Simulation summary

With r²SCAN, we obtain for CeRuPN (space group P4/nmm) a resistivity at 300 K of 36.1 μΩ cm.
Calculations on Li2InPb (space group P4/mmm) with GGA-PBEsol yield a net magnetic moment of 0.00 μB per atom.
Calculations on NiSi₅P₄ (space group I4̄) with r²SCAN+rVV10 yield a volume of 17.8 Å³ per atom.
Calculations on K₂TeS₂ (space group Imm2) with r²SCAN+rVV10 yield a volume of 28.4 Å³ per atom.
With r²SCAN, we obtain for YRu3B2 (space group P6/mmm) a volume of 13.1 Å³ per atom. Measurements on it find a volume of 13.13 Å³/atom (diffraction).
Calculations on BiTa₂S₄ (space group R3̄m) with GGA-PBEsol yield a logarithmic mean energy of the phonons that couple of 11.4 meV, a London penetration depth without defects of 62 nm, a coherence length without defects of 152 nm, a spread of the superconducting gap over the Fermi surface of 143 % and a product of λ and the phonons' mean square energy of 242 meV².
Calculations on Sc₂SeS₂ (space group Immm) with HSE yield a calculated least direct gap of 2.57 eV.
Calculations on Lu₃In₃SiF₂₂ (space group Fm3̄m) (compare: mixture) with GGA-PBEsol yield a volume in PBEsol of 16.21 Å³ per atom and a formation energy in PBEsol of -3.239 eV per atom.
Calculations on BiB₃S₆ (space group P2₁/c) with r²SCAN+rVV10 yield a formation energy of -0.45 eV per atom.
Calculations on YAlGe (space group Cmcm) with r²SCAN yield a spin polarisation of the current, negative for the minority spin of 0.0 %.
With phonons alone in PBEsol, at 300 K, we obtain for HfCuGe (space group I4/mmm) a mean free path of electrons at 300 K of 15.5 nm.
With r²SCAN+rVV10, we obtain for Li₂Ti₃ZnBi₃ (space group P6₃/mcm) a volume of 19.6 Å³ per atom.
With r²SCAN+rVV10, for the best-conducting or the mean polarisation, we obtain for PbBi₂Te₂ (space group R3̄m) (remark: above a zero of ε1 at 5.71 eV that is too damped to count) an energy of the lowest plasmon for the best-conducting or the mean polarisation of 15.94 eV.
With r²SCAN+rVV10, we obtain for CsMgSb (space group P4/nmm) a change of the mean refractive index with pressure of 17.08 10⁻³ per GPa, a largest stress-optic coefficient of 28.71 per TPa, a largest acousto-optic figure of merit for longitudinal sound of 34.3 10⁻¹⁵ s³/kg and a largest Brillouin figure n⁷p²/ρv of 505.2 10⁻⁹ m² s/kg.
Calculations on KCu₆Se₅ (space group P4̄m2) with r²SCAN yield a density of 5.73 g/cm³, an energy above competing phases of 5 meV/atom, a cohesive energy of 3.45 eV/atom and a states at Fermi level of 0.61 per eV per atom.
With r²SCAN, we obtain for Sr₂AgReO₆ (space group P2₁/c) a density of 6.71 g/cm³, an energy above competing phases of 23 meV/atom and a cohesive energy of 5.32 eV/atom.
With r²SCAN+rVV10, from the Fermi surface, we obtain for MoP₂ (space group Cmc2₁) a mean plasma frequency of 2.10 eV.
Calculations on CaMg₂Rh (space group Cmcm) with r²SCAN yield a formation energy of -0.37 eV per atom.
Calculations on SrCa₈P (space group P3̄m1) with GGA-PBEsol yield a volume of 40.1 Å³ per atom.
With r²SCAN, we obtain for Ra₅Ge₃ (space group I4/mcm) a density of 6.71 g/cm³, an energy above competing phases of 22 meV/atom, a cohesive energy of 2.84 eV/atom and a states at Fermi level of 0.33 per eV per atom.
Calculations on KCaCeSbO₆ (space group R3) with HSE yield a calculated least direct gap of 4.08 eV.
Calculations on RhAs (space group P6₃/mmc) with r²SCAN yield a net magnetic moment of 0.00 μB per atom.
Calculations on CsTlF₃ (space group Fm3̄m) with r²SCAN+rVV10 yield a bulk modulus of 40 GPa.
With r²SCAN+rVV10, we obtain for CsPdBi (space group Cmcm) (NSP calculation) a formation energy of -0.41 eV per atom.